Calculated properties

Task: estimate the HSE06 result for Na2Al2PoTe3 (Fmm2).
Answer: calculated band-gap energy 1.9 eV

Task: estimate the MN15-L result for Sc2ZnGeO6 (R3).
Answer: calculated band-gap energy 4.3 eV

Experiment gives BiSBr (SbSI type, Pnma) a band gap of 1.88 eV.
Q: What does GW (G0W0 from PBE) give for bismuth sulfide bromide (BiSBr) (P21/m)?
A: The calculated band-gap energy is 2.4 eV.

Measurements on CaPtSi3 (I4mm) find a band gap of 0 eV (a metal, no gap).
Task: estimate the MS0 result for CaPtSi3 (I4mm).
Answer: calculated band-gap energy 0.0 eV